First-principles data

* Sc3InGaN5 (Cm, No. 8): PET-OMat-S (machine-learned potential) cell volume per atom 11.5 Å³/atom
* ZnO (F-43m), +1.5% uniaxial strain along [111]: HSE06@PBE theoretical bandgap energy 2.41 eV [measured: unstrained ZnO (zinc blende, F-43m): band gap = 3.27 eV]
* CaSrO4 (I422, No. 97), +3% [001] uniaxial strain: DFT-PBEsol avg. transverse strain ε_T -0.380 %
* Ga3AlO6 (Cm, No. 8), applied [100]–[010] shear of +1.5%: DFT-PBE (remark: doubtful) hole conductivity effective mass (directional harmonic mean) 3.382 mₑ
* WMoPt2 (Pm, No. 6), +3% [001] uniaxial strain: DFT-r2SCAN d_max from W to its first coordination shell 2.978 Å, avg. transverse strain ε_T -0.936 %
* antiperovskite MgCNi3: DFT-r2SCAN cell volume per atom 10.8 Å³/atom
* WTi3O8 (C2/m, No. 12), under biaxial strain of +1% in the (001) plane: DFT-r2SCAN lattice constant a 9.412 Å, unit-cell edge length b 6.007 Å, c-axis lattice parameter 4.594 Å, mass density 5.825 g/cc, average distance from each atom to its closest neighbor 1.973 Å, shortest W–X distance (X in the first shell) 1.961 Å
* Ga3As2Sb (P3m1, No. 156): SevenNet-l3i5 (machine-learned potential) cell volume per atom 25.6 Å³/atom
* AuYO2 (P3m1, No. 156): DFT-PBE cell volume per atom 16.8 Å³/atom
* Li2BC2 (I4/mmm, No. 139): r2SCAN+SOC cell volume per atom 9.8 Å³/atom
* InBSb2 (P3m1, No. 156): DFT-PBEsol cell volume per atom 25.2 Å³/atom
* Sr2AlNbO6 (I4/m, No. 87): AM05 theoretical bandgap energy 3.10 eV
* FeB-type HfSi, under biaxial strain of -1.2% in the (100) plane: DFT-PBEsol lattice constant a 6.912 Å, unit-cell edge length b 3.721 Å, c-axis lattice parameter 5.148 Å, mass density 10.37 g/cc, average distance from each atom to its closest neighbor 2.548 Å, shortest Si–X distance (X in the first shell) 2.433 Å [measured: HfSi (Pnma): a = 6.889, b = 3.772, c = 5.223 Å (diffraction, on the paper's own axes); unstrained HfSi (FeB type, Pnma): density = 10.27 g/cm³]
* WMoSe4 (Pmmn, No. 59), -4.5% [001] uniaxial strain: PET-OMAD-S+D3(BJ) (machine-learned potential) (remark: without LO-TO splitting) highest-frequency Γ mode without LO–TO splitting 353 cm^-1
* Al2InGaO6 (P-3m1, No. 164): SevenNet-l3i5 (machine-learned potential) cell volume per atom 10.6 Å³/atom
* ScPb2NbO6 (Amm2, No. 38), under biaxial strain of +1% in the (001) plane: DFT-PBEsol E(ε) − E(0) 1.881 meV/atom, mean in-plane stress σ_∥ (positive = tensile) 2.454 GPa